1. Sr2Pb4Te5S [C2/m], on the lattice of Sr2Sn4Te5S: DD-RSH-CAM computed smallest direct gap 1.649 eV
2. MgTe [F-43m], +4.5% shear strain between [001] and [110]: DFT (PBEsol) computed smallest direct gap 2.189 eV; vs measured: unstrained MgTe (F-43m): band gap 3.6 eV
3. Ga₂CuAuO₄ [P6̄m2, hexagonal], at 16 GPa: LMBJ computed smallest direct gap 2.619 eV
4. TiSn₂S₂Se₄ [P3m1, trigonal]: HISS computed smallest direct gap 1.378 eV
5. Ca3Sn2PbS6 [C2/m]: HSE06 hybrid DFT computed smallest direct gap 0.237 eV
6. palmierite-type barium orthovanadate, +0.75% uniaxial strain along [1-100]: PBE0 computed smallest direct gap 6.318 eV; vs measured: unstrained Ba3V2O8 (R-3m): band gap 3.8 eV (powder, diffuse reflectance)
7. SnTe (tin monotelluride) [Cmc2₁, orthorhombic]: M06-SX computed smallest direct gap 1.251 eV; vs measured: SnTe (NaCl type, Fm-3m): band gap 0.18 eV (at L)
8. w-boron nitride: HSE06 hybrid DFT computed smallest direct gap 9.927 eV; vs measured: BN (hexagonal (layered), P63/mmc): smallest direct gap 6.42 eV (film, 300 K, photocurrent excitation spectroscopy)
9. BiLaSr₂O₆ [R3̄, rhombohedral], on the lattice of Ca2LaBiO6: HISS computed smallest direct gap 5.625 eV
10. ordered CdSe₀.₅Te₀.₅ [P3m1, trigonal]: HSE06 hybrid DFT computed smallest direct gap 1.054 eV
11. WZ aluminium arsenide, +2.4% uniaxial strain along [0001]: RS-DDH computed smallest direct gap 2.400 eV; vs measured: unstrained AlAs (cubic, F-43m): smallest direct gap 2.95 eV
12. Fe₂KIO₆ [R3, rhombohedral]: HISS computed smallest direct gap 4.545 eV, highest spin moment of any atom 4.121 μB
13. InKRb₂Br₄ [P2/m, monoclinic], +1% uniaxial strain along [001]: HSE06 hybrid DFT computed smallest direct gap 3.982 eV
14. BaPbGe2O6 [Fm-3m]: HSE06 hybrid DFT computed smallest direct gap 1.371 eV, hole eff. mass (directional harmonic avg.) 0.902 mₑ
15. Pd₂CaBaO₆ [Amm2, orthorhombic]: HSE06 hybrid DFT computed smallest direct gap 2.091 eV
16. Al₆P₅As [P4̄m2, tetragonal], +0.8% uniaxial strain along [001]: RS-DDH computed smallest direct gap 2.215 eV
17. NaRb₂P [P6₃/mmc, hexagonal], +1.5% biaxial strain in the (0001) plane: HSE06 hybrid DFT computed smallest direct gap 0.801 eV, strain-induced change in total energy 1.560 meV per atom, mean in-plane stress σ∥ (positive = tensile) 0.482 GPa
18. Li2Te [P63/mmc]: DFT (PBEsol) computed smallest direct gap 2.377 eV
19. SnHgLi₂SeTe₃ [Cm, monoclinic], +2.4% uniaxial strain along [010], other dimensions held: HSE06 hybrid DFT computed smallest direct gap 1.132 eV, strain-induced change in total energy 3.164 meV per atom, longitudinal stress in uniaxial tension (+) or compression (−) 1.337 GPa
20. As₂SSe₂ [R3̄m, rhombohedral], +1.5% biaxial strain in the (0001) plane: HSE06+D3(BJ) computed smallest direct gap 0.571 eV, strain-induced change in total energy 4.279 meV per atom, mean in-plane stress σ∥ (positive = tensile) 2.223 GPa
21. CsMg4Sb3 [P4/mmm]: r2SCAN meta-GGA computed smallest direct gap 1.461 eV
22. Ba₃STe₂ [P3̄m1, trigonal]: GW (G0W0 from LDA) computed smallest direct gap 2.891 eV
23. orthorhombic vanadia [Pmmn, orthorhombic], +0.5% biaxial strain in the (001) plane: optB88-vdW computed smallest direct gap 2.047 eV; vs measured: unstrained V2O5 (Pmmn): smallest direct gap 2.3 eV (powder, diffuse reflectance)
24. NaSe (disodium diselenide) [P1̄, triclinic]: TASK computed smallest direct gap 1.935 eV